LaPdAgSn2 [P4/nmm], (100) surface, 4.6 Å film by HISS → WF 4.31 eV
CaNbO3 [R3c] by PBEsol → DOS within ~0.2 eV of EF 0.332 states/eV per atom, G_Hill 62.04 GPa, modulus of elasticity (Hill average) 165.5 GPa, elastic modulus C11 295.5 GPa, elastic modulus C12 147.6 GPa, elastic modulus C13 138.1 GPa
Ba2 Cu1 Ge2 O7(100) surface [P-42_1m, No. 113], 8.5 Å film by HSE06 → E_vac − E_VBM 5.01 eV
ZrNi2Si2 [I4/mmm], Fe substituting for Si, 1 in 10 by PBEsol → DOS within ~0.4 eV of EF 0.667 states/eV per atom, spin polarization near EF -0.02 %, total magnetic moment per cell 1.196 Bohr magnetons, max. atomic spin moment ms 1.332 Bohr magnetons
Mo1 Nb1 O8 Ti2 [C222, No. 21] by r²SCAN → a 5.493 Å, unit cell dimension b 9.792 Å, c-axis length 5.497 Å, D_calc 4.634 g cm⁻³, mean nearest-neighbour (NN) spacing 1.968 Å, mean Ti–neighbor distance (6 nearest neighbors) 1.981 Å
Cd2 Mg1 O6 Zn3 [Cm, No. 8] by PBEsol → electron effective mass 0.13 m_e
Al2 In2 N5 Sc1 [Cm, No. 8], neutral vacant aluminum site (site 2 of 2), 30-atom cell, from the pure elements by MACE-MPA-0 (machine-learned potential) → formation energy E_f 4.76 eV
Hf3Sb [I-4], (100) surface, 11.1 Å film by r²SCAN → DOS within ~0.2 eV of EF 0.633 states/eV per atom
B3 LiCl, neutral vacant chlorine site, 54-atom cell by HSE06 → calculated max. energy gap near EF 4.602 eV, calculated energy gap between occupied and unoccupied states 1.497 eV, total magnetic moment per cell 1 Bohr magnetons, max. atomic spin moment ms 0.038 Bohr magnetons; vs expt.: undoped LiCl (Fm-3m): band gap = 9.4 eV
Ti2MnF9 [P-3m1], O substituting for F (next to 1 Mn and 1 Ti), 1 in 27 by r²SCAN → substitution energy E_sub 0.53 eV
F1 In1 S4 Sb2, germanium replacing antimony (5-fold site) in a sheet, 1 in 8 by r²SCAN → substitution energy E_sub 0.64 eV
HfPd9Sn2 [P4/mmm], Bi substituting for Sn, 1 in 4 by r2SCAN+D3(BJ)-ATM → DOS within ~0.4 eV of EF 0.250 states/eV per atom
P1 Pd1 Ru1(110) surface [F-43m, No. 216], 3.9 Å film by MACE-MPA-0 (machine-learned potential) → E_surf 1.32 J/m2
Ga1 Pt4 Sc5 [P4/mmm, No. 123], mercury replacing gallium, 1 in 4 by PBEsol → substitution energy E_sub 0.34 eV
Mo3 Nb2 S7 Se3 [Cm, No. 8] by r2SCAN+rVV10 → DOS within ~0.4 eV of EF 0.238 states/eV per atom
Ag1 S2 Y1(11-20) surface [P3m1, No. 156], 8.0 Å film by r2SCAN+D3(BJ)-ATM → calculated band gap Eg 2.64 eV